Simulation summary

r2SCAN+U run on orthorhombic CaTi3O7 (Pnma) finished: total magnetic moment per atom = 0.00 μ_B/atom
r2SCAN+rVV10 run on cubic ScNi (Pm-3m) finished: E_form = -0.46 eV atom⁻¹ [measured: formation enthalpy = -89.4 kJ/mol, or -0.4633 eV/atom (powder, direct synthesis calorimetry)]
r²SCAN run on beta-BiTaO4 finished: bulk modulus = 104 GPa
r²SCAN run on MnFeGa2 (P4/mmm), (100) surface finished: E_surf = 1.48 J m⁻²
r²SCAN run on rhombohedral InCrO3 (R3c) finished: bulk modulus = 196 GPa
r2SCAN+rVV10, against HSE06's band edges run on tetragonal AgMg2GaTe4 (I-42m), interstitial Li atom finished: depth of the donor charge transition level from the CBM = 0.44 eV, acceptor CTL w.r.t. VBM = 1.74 eV, energy separation between the deepest defect level and the nearest band edge = 0.44 eV
r²SCAN run on Nb6OsAl (Pm-3) finished: volume = 17.2 Å³ per atom
r²SCAN run on orthorhombic Ta2Nb (Fmmm) finished: total magnetic moment per atom = 0.00 μ_B/atom
r²SCAN run on Ta4Cr3 (P6/mmm) finished: volume = 15.4 Å³ per atom
r²SCAN run on W7Mo (R-3m) finished: volume = 15.9 Å³ per atom
r2SCAN+rVV10 run on RuAsTe (P21/c) finished: crystal elongation from the Wulff construction = 1.01, flatness of the equilibrium crystal shape = 1.184, percentage of total facet area from the dominant form in the equilibrium morphology = 28 %, area-averaged γ of the equilibrium crystal shape (ECS) = 1.36 J m⁻², energy of formation of a 5 nm nanocrystal = -0.272 eV atom⁻¹, ECS sphericity = 0.92
r²SCAN run on monoclinic TaSb3O7 (P21) finished: total magnetic moment per atom = 0.00 μ_B/atom